PBEsol predicts that the (112̄0) facet of B₂NP (R3m) (7.2 Å film) has an ionization potential of 5.02 eV. HSE06+D3(BJ) predicts that the (101̄0) facet of wurtzite indium antimonide (4.0 Å film) has an ionization potential of 5.21 eV. Experimentally, InSb (F-43m) has an ionisation energy of 4.77 eV (photothreshold). HSE06@PBE predicts that the (0001) facet of α-quartz silica (P3₂21) (5.5 Å film) has an ionization potential of 9.65 eV. Measurements on SiO2 (amorphous) find an ionisation energy of 9.4 eV. PBE gives the (110) facet of cubic gallium antimonide (13.2 Å film) an ionization potential of 4.48 eV. Experimentally, it has an ionisation energy of 4.91 eV ((110) face). PBE+D3(BJ) gives the (101) facet of bismuth oxytelluride (Bi₂O₂Te) (I4/mmm) (3.8 Å film) an ionization potential of 4.80 eV. r2SCAN+D3(BJ) gives a 2D slab of Sb₄As₃Br₃ (C2/m) (2 layers) an ionization potential of 5.00 eV. PBEsol predicts that the (010) facet of ordered In₀.₅Ga₀.₅N (Cm) (6.7 Å film) has an ionization potential of 5.55 eV. HSE06@PBE predicts that a 2D slab of W₃S₅Se (Cm) (2 layers) (remark: doubtful) has an ionization potential of 5.11 eV. PBEsol gives the (112̄0) facet of ordered AlP₀.₅Sb₀.₅ (R3m) (16.6 Å film) an ionization potential of 4.78 eV. r2SCAN+D3(BJ) predicts that the (110) facet of TlCsClI (P4mm) (13.7 Å film) has an ionization potential of 5.18 eV. HSE06@PBE predicts that the (11-20) surface of InGaAlAs3 (P3m1) (8.3 Å film) has an ionization potential of 5.47 eV. revTPSS gives the (100) facet of ordered Ga₀.₂Al₀.₈Sb (Imm2) (8.7 Å film) an ionization potential of 4.86 eV. HSE06@PBE predicts that the (112̄0) facet of Li₂Na₂TeSe (R3m) (11.8 Å film) has an ionization potential of 5.10 eV. SCAN gives the (112̄0) facet of BeNaAs (P6₃/mmc) (5.7 Å film) an ionization potential of 4.66 eV. PBEsol gives the (112̄0) facet of In₅N₂As₃ (R3m) (5.9 Å film) an ionization potential of 4.88 eV. LDA gives the (010) surface of Cd2SnO4 (Pbam) (14.9 Å film) an ionization potential of 6.28 eV.